Crystal	Symmetry	Case	Method	Remark	Result	experiment
MnAl2TiO6	R3	-1% biaxial strain in the (0001) plane	PBEsol	not the ground state	computed bandgap energy 1.0 eV	-
FeZn6	Fm-3m	biaxially strained by +3% in the (111) plane, cell otherwise fixed	MACE-MPA-0 (machine-learned potential)	-	energy difference ΔE with respect to the unstrained lattice 16.10 meV/atom; average in-plane stress (tensile positive) 5.236 GPa	-
MoWO6	P4mm	-3% biaxial strain in the (001) plane	PBEsol	-	lowest optical phonon frequency at Γ (imaginary shown as negative) -151.9 cm⁻¹	-
Au2InPd7Sn2	Cm	at 10 GPa	r²SCAN	-	DOS within ~0.4 eV of E_F 0.369 states/eV per atom	-
C18H10Cl2Bi2	P21/c	-	r2SCAN+D3(BJ)	-	formation enthalpy 0.1 eV per atom	-
LiCuSO4	I-4	-	MACE-MPA-0 (machine-learned potential)	without LO-TO splitting	maximum zone-center phonon frequency (no LO-TO splitting) 983 cm⁻¹	-
La2GaTe	Cmcm	-	AM05	-	DOS within ~0.2 eV of E_F 0.780 states/eV per atom	-
ZrNbW4Cr2N4	I4mm	under uniaxial strain of +1.2% in the [001] direction	PBEsol	-	volume 12 Å³ per atom	-
Cs2PdZnBr6	I4/mmm	-	PBEsol	-	hole eff. mass (directional harmonic avg.) 1.367 mₑ; median of the optical transition energies 3.521 eV	-
ε-nickel nitride	-	(10-10) biaxial strain, ε = +1%	HSE06	-	DOS within ~0.2 eV of E_F 0.339 states/eV per atom; energy difference ΔE with respect to the unstrained lattice 1.821 meV/atom; average in-plane stress (tensile positive) 3.072 GPa	-
chloranil (C6Cl4O2)	-	(001) biaxial strain, ε = -0.75%	r2SCAN+rVV10	-	volume 16 Å³ per atom	unstrained C6Cl4O2 (P21/c): volume = 17.01 Å³/atom (100 K, diffraction)
Ag2Sb2MnSe6	C2/c	-	PBEsol	-	DOS within ~0.4 eV of E_F 0.309 states/eV per atom; degree of spin polarisation around E_F 37.68 %; largest single-site spin moment (m_max) 3.260 μ_B; energy relative to the ordered C2/m structure -0.387 meV/atom	-
Ba3Sc2Cr2As2O5	I4/mmm	-	PET-OMat-S (machine-learned potential)	-	lowest optical phonon frequency at Γ (imaginary shown as negative) 51.51 cm⁻¹	-
LaAu4Ga3	P4/mmm	-	HSE06	-	formation enthalpy -0.5 eV per atom	-
MgY2Pd3	P4/mmm	-	PBEsol	-	K_0 99 GPa	-
hafnia (HfO2)	Pa-3	keeping the PtO2 lattice	MVS	doubtful	hole eff. mass (directional harmonic avg.) 1.000 mₑ	-
K2MnCl4Br2	I4/mmm	+1.2% uniaxial strain along [001]	PBEsol+DMFT	-	long-time d-shell moment in the paramagnet (maximum over sites) 3.258 μ_B; largest instantaneous d-shell magnetic moment 3.470 μ_B	-
ScF3	P63/mmc	-	HSE06+BSE	-	ground-state direct-exciton binding energy 1.359 eV; lowest optically allowed excitonic transition energy 6.285 eV; index of refraction at 589 nm (excitons included) 1.875	ScF3 (Pm-3m): refractive index = 1.401 (at 589 nm, only one index listed)
Zn5CdSnO8	Immm	-	ωB97X	-	computed bandgap energy 7.0 eV	-
LiF2H	R-3m	biaxially strained by +4.5% in the (11-20) plane, cell otherwise fixed	LDA	-	computed bandgap energy 7.6 eV	-
zirconium dioxide (ZrO2)	Pnma	-	HSE06@PBE	-	computed smallest valence-to-conduction band gap at the same k-point 6.234 eV	ZrO2 (monoclinic, P21/c): smallest direct gap = 5.3 eV (electron energy loss spectroscopy)
Fe2Mn3Pt	P-3m1	-	revTPSS	-	net magnetic moment μ 1.8 μB per atom	-
LiUFe4P4	Cmmm	-	r²SCAN	-	formation enthalpy -0.6 eV per atom	-
In3Sc2P5	R-3m	-	HSE06	doubtful: it includes the strain energy of another functional's geometry	formation enthalpy -0.6 eV per atom	-